Calculated properties

Crystal	Symmetry	Case	Functional	Remark	Result	experimental value
CaPbTi2O6	Amm2	neutral O interstitial, 40-atom cell	HISS	-	computed widest gap in the density of states around E_F 4.122 eV; computed gap between the highest occupied and lowest unoccupied levels 4.122 eV	-
Al₆AsSb₅	C2	P dopant on a Sb site (P_Sb) (site 2 of 3), substitution level 1/20	PBEsol	-	computed widest gap in the density of states around E_F 0.945 eV; computed gap between the highest occupied and lowest unoccupied levels 0.945 eV	-
SbSeCl	-	N dopant on a Se site (N_Se) in a sheet, substitution level 1/10	HISS	-	computed widest gap in the density of states around E_F 1.785 eV; highest spin moment of any atom 0.089 μB	-
Eu₂OI₂	Ibam	-	HSE06	-	computed widest gap in the density of states around E_F 1.396 eV; computed gap between the highest occupied and lowest unoccupied levels 1.396 eV; highest spin moment of any atom 6.798 μB	-
ordered Cd₀.₂₅Zn₀.₇₅O	P4̄3m	S dopant on an O site (S_O), substitution level 1/16	revM06	-	computed widest gap in the density of states around E_F 3.463 eV; computed gap between the highest occupied and lowest unoccupied levels 3.463 eV	Cd0.25Zn0.75O (alloy, P63mc): band gap 2.46 eV (film, near-band-edge luminescence)
BaMg₂SbBi	P3m1	Te dopant on a Sb site (Te_Sb), substitution level 1/9	HSE06	-	computed widest gap in the density of states around E_F 1.267 eV; computed gap between the highest occupied and lowest unoccupied levels 0.000 eV	-
Sn₂Mg₂GeO₈	C2/m	Si dopant on a Sn site (Si_Sn), substitution level 1/4	PBE0	-	computed widest gap in the density of states around E_F 5.201 eV; computed gap between the highest occupied and lowest unoccupied levels 5.201 eV	-
RuLaBa₂O₆	R3̄	-	HSE06	not the ground state	computed widest gap in the density of states around E_F 2.236 eV; computed gap between the highest occupied and lowest unoccupied levels 2.236 eV; highest spin moment of any atom 1.888 μB	RuLaBa2O6 (P-1): ordered moment 1.96 μB (powder, for Ru, neutron diffraction)
Cu₂SrSe₂	P3̄m1	-	HSE06	-	computed widest gap in the density of states around E_F 1.672 eV; computed gap between the highest occupied and lowest unoccupied levels 1.672 eV	-
delafossite CuScO₂	R3̄m	As dopant on an O site (As_O), doped with 12.5% arsenic	LC-ωPBE	doubtful	computed widest gap in the density of states around E_F 5.255 eV	undoped CuScO2 (3-layer polytype, R-3m): optical gap 3.88 eV (powder, UV-vis absorption spectra)
Cu₃Na₂Ge₄O₁₂	P1̄	-	HSE03	not the ground state; doubtful: this method may have relaxed the cell to another structure than the given one	computed widest gap in the density of states around E_F 3.373 eV; computed gap between the highest occupied and lowest unoccupied levels 3.373 eV	-
Al₃GaIn₂N₆	R3	-	GW (G0W0 from r2SCAN)	-	computed widest gap in the density of states around E_F 2.747 eV; computed gap between the highest occupied and lowest unoccupied levels 2.747 eV	-
Rh₂CdO₄	Fd3̄m	neutral antisite Rh on the Cd sublattice (Rh_Cd), simulation box of 28 atoms	GW (G0W0 from r2SCAN)	-	computed widest gap in the density of states around E_F 1.239 eV; computed gap between the highest occupied and lowest unoccupied levels 1.239 eV	-
Mg2ZnSSe2	Cmc21	Te substituting for Se, 1 in 16	WC	-	computed widest gap in the density of states around E_F 2.158 eV; computed gap between the highest occupied and lowest unoccupied levels 2.158 eV	-
hilgardite-1A (Ca2H2B5O10Cl)	P1	neutral H vacancy (site 1 of 2), 40-atom cell	PBEsol	-	computed widest gap in the density of states around E_F 4.569 eV; computed gap between the highest occupied and lowest unoccupied levels 0.476 eV	-
HgAg₂O₄	I4₁/a	-	DSH	-	computed widest gap in the density of states around E_F 2.299 eV; computed gap between the highest occupied and lowest unoccupied levels 2.299 eV	-
TlRbI₂	R3̄m	In dopant on a Tl site (In_Tl), substitution level 1/7	HISS	-	computed widest gap in the density of states around E_F 3.614 eV; computed gap between the highest occupied and lowest unoccupied levels 3.614 eV	-
ReVMo₂Te₈	Imm2	neutral Te vacancy (Vac_Te) (site 3 of 4), simulation box of 24 atoms	r²SCAN	-	computed widest gap in the density of states around E_F 0.204 eV; computed gap between the highest occupied and lowest unoccupied levels 0.204 eV	-
scheelite-type MoSrO₄	I4₁/a	-	GW (G0W0 from HSE06)	-	computed widest gap in the density of states around E_F 6.403 eV; computed gap between the highest occupied and lowest unoccupied levels 6.403 eV	-
ordered In₀.₇₅Al₀.₂₅N	Pmm2	Pb dopant on an In site (Pb_In) (site 2 of 2), substitution level 1/12	HSE06	doubtful	computed widest gap in the density of states around E_F 0.833 eV	-
Ca₅Ge₃O₁₁	P1̄	-	SG4	-	computed widest gap in the density of states around E_F 3.445 eV; computed gap between the highest occupied and lowest unoccupied levels 3.445 eV	-
CrCu₂Se₄	P4̄2m	vanadium dopant on a Cr site, substitution level 1/4	HSE06	-	computed widest gap in the density of states around E_F 0.801 eV; computed gap between the highest occupied and lowest unoccupied levels 0.000 eV	-
MoV₂HfO₁₀	Pmn2₁	Zr dopant on a Hf site (Zr_Hf), substitution level 1/4	DD-r2SCANH	-	computed widest gap in the density of states around E_F 4.409 eV; computed gap between the highest occupied and lowest unoccupied levels 4.409 eV	-
GaCdInF₆	P312	O dopant on a F site (O_F), substitution level 1/18	HSE06	doubtful	computed widest gap in the density of states around E_F 1.587 eV	-
B-Ta₂O₅	-	Cu dopant on a Ta site (Cu_Ta), substitution level 1/12	DSH	-	computed widest gap in the density of states around E_F 3.429 eV	undoped Ta2O5 (phase not stated): band gap 4.0 eV
alpha-KB3H8	-	substitutional Zn impurity at the B site (4-fold site), 8.33% Zn-doped	HSE06	-	computed widest gap in the density of states around E_F 4.260 eV; computed gap between the highest occupied and lowest unoccupied levels 2.243 eV; net spin magnetic moment per cell 1 μB; highest spin moment of any atom 0.182 μB	-
pyrite-type GeN₂	-	As dopant on a Ge site (As_Ge), substitution level 1/8	AM05	doubtful	computed widest gap in the density of states around E_F 0.526 eV	-
Sn₂Pb₅Se₂Te₅	Cm	Al dopant on a Sn site (Al_Sn) (next to 3 Se and 3 Te), substitution level 1/6	HSE06	-	computed widest gap in the density of states around E_F 0.759 eV; computed gap between the highest occupied and lowest unoccupied levels 0.000 eV	-
M-YTaO4	C2/c	-	HSE06	-	computed widest gap in the density of states around E_F 5.563 eV; computed gap between the highest occupied and lowest unoccupied levels 5.563 eV	band gap 5.0 eV (transmittance)
SrB2PtO6	R-3	Al substituting for B, 1 in 8	GW (G0W0 from PBE)	-	computed widest gap in the density of states around E_F 3.841 eV; computed gap between the highest occupied and lowest unoccupied levels 3.841 eV	-
GaAlAs2	Pm	neutral As interstitial, 48-atom cell	M05	doubtful	computed widest gap in the density of states around E_F 1.641 eV; computed gap between the highest occupied and lowest unoccupied levels 1.641 eV	-
InNa₃Cl₆	R3̄	neutral Na self-interstitial (Naᵢ), simulation box of 30 atoms	mBJ	-	computed widest gap in the density of states around E_F 3.575 eV; computed gap between the highest occupied and lowest unoccupied levels 1.180 eV	-